First-principles data

Pb2SnNbO6 [P4/mmm] | GGA-PBE | volume per atom 14.2 Å^3/atom
CdZnSe2 [R3m] | GGA-PBE | volume per atom 26.6 Å^3/atom
ordered Cd0.25Zn0.75O [Pm], +2% uniaxial strain along [010] | HSE06@PBE | computed E_gap 1.98 eV [experimental value: Cd0.25Zn0.75O (alloy, P63mc): band gap 2.46 eV (film, near-band-edge luminescence)]
TaNb2C3 [Immm], +2% biaxial strain in the (001) plane | GGA-PBE | computed E_gap 0.00 eV
ScGaP2O8 [P-4] | HSEsol | computed Eg^dir 6.820 eV
CuBaH3 [Pm-3m] | PET-OMat-S (machine-learned potential) | volume per atom 12.2 Å^3/atom
ordered Mg0.4Cd0.4Hg0.2S [R3m] | PBE+D3(BJ) | electron band mass 0.14 m_e
PdRh2O4 [Fd-3m] | GGA-PBE (remark: doubtful) | average DOS within approximately ±0.4 eV of the Fermi level 0.854 states/eV per atom
In6AlAs7 [Cm] | MACE-MPA-0 (machine-learned potential) | polycrystalline shear modulus in the Voigt-Reuss-Hill approximation 22.01 GPa | E_Hill 58.24 GPa | polycrystalline Poisson's ratio ν (Hill average) 0.323 | empirical Vickers hardness estimate 3.324 GPa | speed of sound (longitudinal, polycrystalline) 4.051 km/s | shear sound speed (polycrystalline) 2.072 km/s
La2FeAlO6 [R-3] | PET-OMat-S (machine-learned potential) (remark: without LO-TO splitting) | top zone-centre optical mode 597 1/cm
ZrC [Fm-3m], on the lattice of TaC | GGA-PBE | average DOS within approximately ±0.2 eV of the Fermi level 0.136 states/eV per atom | polycrystalline shear modulus in the Voigt-Reuss-Hill approximation 223.6 GPa | E_Hill 563.5 GPa | C11 825.2 GPa | C12 175.2 GPa | C44 173.4 GPa [experimental value: unstrained ZrC (B1, Fm-3m): Young's modulus 400 GPa; unstrained ZrC (Fm-3m): shear modulus 162 GPa, C11 470 GPa (roughly, at room temperature, from phonon dispersion curves), C12 100 GPa (roughly, at room temperature, from phonon dispersion curves), C44 160 GPa (roughly, at room temperature, from phonon dispersion curves)]
rutile TiO2, +0.75% uniaxial strain along [001] | WC | volume per atom 10.4 Å^3/atom [experimental value: unstrained TiO2 (P42/mnm): volume 10.39 Å³/atom (300 K, diffraction)]